GGA-PBE run on orthorhombic Cs3Mn4Te6 [F222, No. 22] finished: V/N = 36.0 Å3/atom
r²SCAN run on Tl2Sn2S5 [R3] finished: theoretical E_gap = 2.18 eV; vs experiment: Tl2Sn2S5 (C2/c): band gap = 1.17 eV
GGA-PBE run on hexagonal Y3Sc2Ga3 [P63/mcm, No. 193] finished: theoretical density = 4.90 g cm⁻³, E_compound − E_competing phases = 15 meV atom⁻¹, crystal binding energy relative to isolated atoms = 4.11 eV atom⁻¹, total DOS at the Fermi energy = 1.22 per eV per atom
r²SCAN run on orthorhombic Li7Rh [Cmm2, No. 35] finished: formation energy from the elements = -0.01 eV atom⁻¹
r²SCAN run on MoReFeB2 [Cmmm] finished: formation energy from the elements = -0.35 eV atom⁻¹
r²SCAN run on trigonal GdScBe2Si2 [P-3m1, No. 164] finished: largest atomic magnetic moment = 7.16 μ_B, saturation magnetic polarisation J_s = 0.90 T, magnitude of the spin polarisation of the Fermi-level density of states = 32 %, FM stabilisation energy against the most favourable competing order = 8 meV per magnetic atom
r2SCAN+U run on monoclinic Sr2FeMoO6 [C2/m, No. 12] finished: formation energy from the elements = -2.54 eV atom⁻¹
r²SCAN run on AgReO4 [Cmcm] finished: formation energy from the elements = -1.39 eV atom⁻¹; vs experiment: AgReO4 (I41/a): formation enthalpy = -176 kcal/mol (298 K)
r2SCAN+rVV10 run on orthorhombic RaSiO2S [P212121, No. 19] finished: theoretical density = 4.96 g cm⁻³, E_compound − E_competing phases = 27 meV atom⁻¹, crystal binding energy relative to isolated atoms = 5.78 eV atom⁻¹
r²SCAN run on orthorhombic ScAlC [Cmcm, No. 63] finished: V/N = 14.2 Å3/atom
r²SCAN run on hexagonal Rh3HgPb2 [P6/mmm, No. 191] finished: magnetic moment per atom = 0.00 Bohr magnetons per atom
r2SCAN+U run on CsFeO4 [P-1] finished: theoretical density = 3.62 g cm⁻³, E_compound − E_competing phases = 66 meV atom⁻¹
DD-r2SCANH run on orthorhombic NaH2PO4 [Fdd2, No. 43] finished: theoretical E_gap = 10.46 eV
r2SCAN+U run on monoclinic Li2FeF4 [C2/m, No. 12] (remark: the magnetic order is undecided) finished: largest atomic magnetic moment = 3.42 μ_B, saturation magnetic polarisation J_s = 0.62 T, FM stabilisation energy against the most favourable competing order = -0.2 meV per magnetic atom
HSE run on monoclinic MgC2O4 [P21/c, No. 14] finished: theoretical E_g^dir = 5.23 eV
r2SCAN+U+rVV10 fit to orders run on cubic TlNiCl3 [Pm-3m, No. 221] finished: spin-wave bandwidth (total-energy mapping method) = 136 meV, Curie-Weiss temperature from energy mapping = -627 K, magnon velocity from energy mapping = 56.9 km/s
r²SCAN run on tetragonal CaBeH4 [I41/amd, No. 141] finished: theoretical density = 1.36 g cm⁻³, E_compound − E_competing phases = 48 meV atom⁻¹, crystal binding energy relative to isolated atoms = 2.95 eV atom⁻¹
r2SCAN+U run on tetragonal Li2TiF6 [P42/mnm, No. 136] finished: magnetic moment per atom = 0.00 Bohr magnetons per atom
GGA-PBE run on BiOF [I4/m] finished: V/N = 21.0 Å3/atom; vs experiment: BiOF (P4/nmm): volume = 14.57 Å³/atom (diffraction)
r²SCAN run on VCrGeC [P63mc] finished: theoretical density = 6.56 g cm⁻³, E_compound − E_competing phases = 26 meV atom⁻¹, crystal binding energy relative to isolated atoms = 5.20 eV atom⁻¹, total DOS at the Fermi energy = 0.53 per eV per atom
HSE run on triclinic PbAu2Br4 [P-1, No. 2] finished: theoretical E_gap = 1.93 eV
HSE run on triclinic Be4In5Ir3S16 [P-1, No. 2] finished: formation energy from the elements = -0.79 eV atom⁻¹
r²SCAN run on tetragonal Ho2Au [I4/mmm, No. 139] finished: V/N = 25.7 Å3/atom; vs experiment: Ho2Au (Pnma): volume = 25.34 Å³/atom (diffraction)
GGA-PBE run on hexagonal ZrPt [P63/mmc, No. 194] finished: theoretical E_gap = 0.00 eV; vs experiment: band gap = 0 eV (Mg type (hexagonal), a metal, no gap)
r2SCAN+rVV10 run on trigonal Mg2PdF6 [P-31m, No. 162] finished: bulk modulus K = 42 GPa
HSE06 with spin-orbit coupling run on orthorhombic AgBiSBr2 [Cmcm, No. 63] finished: direct–fundamental bandgap difference ΔE_g in HSE06 with SOC = 0.00 eV
r2SCAN+rVV10 run on tetragonal Cu5Ta2S8 [I-4m2, No. 119] finished: formation energy from the elements = -0.68 eV atom⁻¹
r2SCAN+rVV10 run on orthorhombic Rb2NiO3 [Cmcm, No. 63] finished: theoretical density = 4.79 g cm⁻³, crystal binding energy relative to isolated atoms = 3.78 eV atom⁻¹
r²SCAN run on monoclinic BaPaOF5 [C2, No. 5] finished: theoretical density = 6.76 g cm⁻³, crystal binding energy relative to isolated atoms = 6.03 eV atom⁻¹
GGA-PBEsol run on fergusonite LaNbO4 finished: formation energy from the elements = -3.21 eV atom⁻¹
r²SCAN run on CsAlO2 [Fd-3m] finished: formation energy from the elements = -2.79 eV atom⁻¹
r²SCAN run on Pt6BeHg2 [P-3m1] finished: V/N = 16.1 Å3/atom